| Compound | Symmetry | Theory | Result | measured |
|---|---|---|---|---|
| Li2Ba3CuAs3 | P-6m2 | HSE06 | calculated VBM–CBM gap 1.14 eV | - |
| K2AgNbO4 | Amm2 | r2SCAN | formation energy from the elements -2.02 eV per atom | - |
| tetragonal AgI | - | r2SCAN+rVV10 | minimum optical vibrational frequency 31 cm^-1; highest Γ-point phonon frequency including LO–TO splitting 135 cm^-1; frequency of Ag vibrating in phase with its periodic images 73 cm^-1 | - |
| gamma-eucryptite (LiAlSiO4) | - | the Bethe-Salpeter equation for an X-ray absorption spectrum (on r2SCAN's bands) | σ_abs at the first Li K-edge XAS peak (BSE) 6.800 Mb | - |
| K2TlAsOS2 | Cm | r2SCAN | magnetic moment per atom 0.00 Bohr magnetons per atom | - |
| BiPtTe | P3m1 | PBEsol with the coupling to phonons | linear specific heat coefficient 5.32 mJ/(mol K²) | - |
| KBO2 | R-3m | HSE06 | V/N 19.5 Å³ per atom | KBO2 (R-3c): volume = 14.37 Å³/atom (diffraction) |
| elpasolite Cs2LiLaBr6 | - | r2SCAN+rVV10 | calculated smallest direct gap 4.45 eV | - |
| NaInSiO4 | Pnma | r2SCAN+rVV10 | formation energy from the elements -2.49 eV per atom | - |
| LiAlI4 | Pmn21 | r2SCAN+rVV10 | wavenumber of the lowest optical phonon at the Γ point 26 cm^-1; highest Γ-point phonon frequency including LO–TO splitting 370 cm^-1 | - |
| La2CoGaO6 | P4/m | r2SCAN+U | density ρ 7.37 g/cm^3; energy above the lowest-energy combination of other phases 22 meV per atom | - |
| CeP5 | P21/m | the free ion's multiplets | theoretical free-ion effective moment per f ion at room temperature 2.6 μ_B | - |